Calculated properties

## niobium, at p = 5 GPa
GGA-PBE results
DOS within ~0.2 eV of EF: 1.431 states/eV per atom
Fermi-surface average of vF: 5.895 10⁵ m/s
Drude ħω_p (rms average over x, y and z): 9.654 eV
directionally averaged resistivity–mean free path product: 3.753 10⁻¹⁶ Ω m²
measured: Nb (Im-3m) at ambient pressure: plasma energy 7.91 eV (from infrared Drude fit, optical), product of resistivity and mean free path 3.7 10⁻¹⁶ Ω m² (the empirical constant of Goodman and Kuhn)

## ordered Cd₀.₅Hg₀.₅Te (R3m, no. 160)
HSE06 hybrid DFT results
calculated minimum direct band gap: 0.305 eV

## Al4 Co3 Ru1 (Im3̄m, no. 229)
PET-OMAD-S (machine-learned potential) results
bulk elastic modulus: 186 GPa

## Al1 As2 In2 N1 (I4̄m2, no. 119)
GGA-PBEsol results
bulk elastic modulus: 79 GPa

## L12 Pt₃Pb (Pm3̄m, no. 221)
r2SCAN meta-GGA results
atomic volume: 17.2 A^3/atom
measured: volume 16.71 Å³/atom (diffraction)

## CaBr2 (Fm-3m)
RPBE results
calculated minimum direct band gap: 4.089 eV

## titanium diselenide (I4₁/amd, no. 141)
GGA-PBEsol results
remark: doubtful
DOS within ~0.2 eV of EF: 0.437 states/eV per atom

## N2 Sr2 Zn1 (I4/mmm, no. 139), (001) biaxial strain, ε = +0.75%
vdW-DF-C09 results
strain energy: 1.007 meV/atom
mean biaxial stress (tension positive): 1.171 GPa

## L21 ScAu₂Al
MS2 results
remark: doubtful: it includes the strain energy of another functional's geometry
E_f: -0.76 eV per atom

## MgZn2O3 (I4/mmm), -1.5% uniaxial strain along [001]
MS2 results
atomic volume: 9.6 A^3/atom

## dolomite-type CaB₂SnO₆
GGA-PBEsol results
isotropic shear modulus μ (Hill approximation): 60.46 GPa
VRH-averaged elastic modulus E: 156.0 GPa
single-crystal elastic constant C11: 268.0 GPa
single-crystal elastic constant C12: 93.14 GPa
single-crystal elastic constant C13: 80.19 GPa

## alpha-magnesium antimonide, (0001) biaxial strain, ε = +1.5%
GGA-PBE results
strain energy: 3.469 meV/atom
mean biaxial stress (tension positive): 1.310 GPa

## ordered In₀.₂₅Al₀.₇₅P (P4̄3m, no. 215)
GGA-PBEsol results
remark: without LO-TO splitting
highest Γ-point phonon frequency: 423 cm-1

## Al1 B1 N2 (P4̄m2, no. 115)
GGA-PBEsol results
remark: doubtful
harmonic mean of the directional hole effective masses: 0.706 m_0

## zinc-blende AlP (F-43m), +1.6% biaxial strain in the (110) plane
WC results
calculated minimum direct band gap: 2.777 eV
measured: unstrained AlP (zincblende, F-43m): smallest direct gap 3.62 eV (298 K)

## Ca1 Ga1 H1 Si1 (P3m1, no. 156), (0001) biaxial strain, ε = +1.5%
MACE-MPA-0 (machine-learned potential) results
remark: without LO-TO splitting
highest Γ-point phonon frequency: 1180 cm-1

## layered lithium niobite, (0001) biaxial strain, ε = +0.75%
GGA-PBEsol results
strain perpendicular to the (0001) plane: -0.255 %

## Ge2 Ti1 V1 (P4/mmm, no. 123)
GGA-PBEsol results
density ρ: 6.342 g cm⁻³
avg. NN distance rNN: 2.516 Å
a-axis length: 3.564 Å
c: 5.031 Å
mean bond length between the Ge site and its 6 nearest neighbours: 2.519 Å

## Ga3 Nb1 (I4/mmm, no. 139)
GGA-PBEsol results
ab-plane ρ × λ: 53.59 10⁻¹⁶ Ω m²
product of resistivity and electron mean free path along the c direction: 35.07 10⁻¹⁶ Ω m²

## Al1 B1 P2 (P3m1, no. 156)
HSE06@PBE results
calculated minimum direct band gap: 2.092 eV

## 1T-SnSSe
SevenNet-l3i5+D3(BJ) (machine-learned potential) results
lowest optical-branch frequency at the BZ center (negative for an imaginary mode): 119.1 cm-1

## ordered CuI₀.₇₅Br₀.₂₅ (P4̄3m, no. 215)
GGA-PBEsol results
E_f: -0.29 eV per atom

## wurtzite ZnS (P63mc), +1% biaxial strain in the (0001) plane
PET-OMat-S (machine-learned potential) results
κl,avg (300 K): 27.82 W/(m K)
lattice thermal conductivity perpendicular to the c axis at 300 K: 27.32 W/(m K)
κL,c(300 K): 28.81 W/(m K)
κl,avg (300 K, no isotope scattering): 29.82 W/(m K)
measured: unstrained ZnS (F-43m): thermal conductivity 18.6 W/(m K) (polycrystal, 99.99% dense, 300 K, steady-state longitudinal heat flow); unstrained ZnS (sphalerite, F-43m): thermal conductivity 26.6 W/(m K); unstrained ZnS (wurtzite, P63mc): thermal conductivity 27 W/(m K) (in the basal plane)

## magnesite (magnesium carbonate), (101̄0) biaxial strain, ε = +0.8%
GGA-PBEsol results
remark: without LO-TO splitting
highest Γ-point phonon frequency: 1444 cm-1
measured: unstrained MgCO3 (R-3c): highest zone-centre phonon 1446 cm⁻¹ (single crystal, Raman)

## Cu3 In1 O6 Y2 (C2/m, no. 12)
GGA-PBEsol results
CBM effective mass: 0.75 m_0

## F6 In1 K2 Na1 (Fm3̄m, no. 225)
GGA-PBEsol results
isotropic shear modulus μ (Hill approximation): 22.56 GPa
VRH-averaged elastic modulus E: 57.55 GPa
single-crystal elastic constant C11: 90.10 GPa
single-crystal elastic constant C12: 19.04 GPa
single-crystal elastic constant C44: 16.50 GPa

## ordered Ge₀.₃₇₅Si₀.₆₂₅ (P4̄m2, no. 115)
PET-OMAD-S (machine-learned potential) results
bulk elastic modulus: 80 GPa

## MgZnO2 (P4/mmm)
GGA-PBE results
remark: doubtful: it includes the strain energy of another functional's geometry
formation energy referenced to the Fm3̄m phases of MgO and ZnO: -14.38 meV/atom

## hexagonal lithium phosphide (P6₃/mmc, no. 194), +1.5% (112̄0) biaxial strain, out-of-plane dimension fixed
WC results
CBM effective mass: 0.30 m_0

## hexagonal close-packed zinc, +2.4% (0001) biaxial strain, out-of-plane dimension fixed
r2SCAN meta-GGA results
remark: doubtful: the average over energy may be far from the value at the Fermi level itself, and can even change the other way
DOS within ~0.2 eV of EF: 0.213 states/eV per atom

## Co2 Si2 Zr1 (I4/mmm, no. 139), at p = 20 GPa
GGA-PBEsol results
remark: without LO-TO splitting
highest Γ-point phonon frequency: 594 cm-1

## K2Te (Fm-3m), +2% uniaxial strain along [001]
r2SCAN meta-GGA results
density ρ: 2.471 g cm⁻³
avg. NN distance rNN: 3.555 Å
smallest first-neighbour distance of potassium: 3.555 Å
largest K–ligand distance in the first coordination shell: 3.555 Å
mean transverse strain ε_trans: -0.559 %
measured: unstrained K2Te (fluorite, Fm-3m): density 2.51 g/cm³ (X-ray)